crystal & space group & case & measured & theory & remark & result \\
\hline
Ca3LaPt8 & P1 & neutral Pt vacancy (site 4 of 4), 36-atom cell & - & TASK & - & average DOS within approximately ±0.4 eV of the Fermi level 0.515 states/eV per atom \\
monoclinic ordered PbSe$_{0.5}$Te$_{0.5}$ & Pm & substitutional bromine impurity at the tellurium site (BrTe) (site 2 of 3), 1 in every 6 substituted & undoped PbSe0.5Te0.5 (alloy, Fm-3m): band gap 0.3 eV (300 K, optical gap) & BEEF-vdW & - & calculated largest eigenvalue gap in the neighborhood of the Fermi level 0.475 eV; calculated energy separation between the highest filled and lowest empty states 0.000 eV \\
Ba2MgBi2 & Ibam & - & - & PET-MAD-S 1.6 (machine-learned potential) & - & mean atomic volume 40 Å³ per atom \\
hexagonal Ti$_4$C$_3$S & P6$_3$/mmc & - & - & r2SCAN & - & a-axis length 3.141 angstrom; c-axis lattice parameter 21.15 angstrom \\
orthorhombic TiZrCoSi$_2$ & F222 & - & - & SevenNet-l3i5 (machine-learned potential) & - & bulk modulus K 147 GPa \\
tetragonal Na$_2$AgPO$_4$ & I$\bar{4}$2m & - & - & SevenNet-0 (machine-learned potential) & - & elastic constant C$_{44}$ 23.40 GPa; Poisson's ratio ν$_H$ in the Hill approximation 0.351; longitudinal wave velocity of the polycrystalline aggregate 4.686 km s⁻¹; shear sound speed (polycrystalline) 2.244 km s⁻¹; θ$_D$ from elastic constants 309.4 K \\
rock-salt InP & Fm-3m & Sn substituting for P, 1 in 27 & - & r2SCAN & doubtful & substitutional energy 0.7 eV \\
monoclinic Hf$_2$TiSnTe$_2$S$_6$ & Pm & - & - & vdW-DF-cx & doubtful: it includes the strain energy of another functional's geometry & alloy formation enthalpy from the P2/m parent compounds Hf$_2$TiSnS$_8$ and Hf$_2$TiSnTe$_8$ -0.084 meV/atom \\
Cu$_2$Sn$_3$ & - & thin (0001)-oriented layer, ≈8 Å thick, Cu → Ag substitution at the outermost Cu sites & - & PBEsol & - & calculated band gap 0.0 eV \\
hexagonal RbSnBi & P6$_3$mc & substitutional gallium impurity at the tin site (GaSn), 1 in every 8 substituted & - & mBEEF & doubtful: the moment doesn't fit the electron count, so bands are partly filled on this k-mesh & total spin magnetic moment of the cell 0.778 μ_B; max. atomic spin moment m$_s$ 0.115 μ_B \\
Ga4TeS3 & Cm & I substituting for S (site 1 of 3), 1 in 12 & - & r²SCAN+D4 & - & substitutional energy 2.1 eV \\
monoclinic Fe$_8$Pt$_2$NiPd & C2/m & - & - & r2SCAN & - & calculated band gap 0.0 eV \\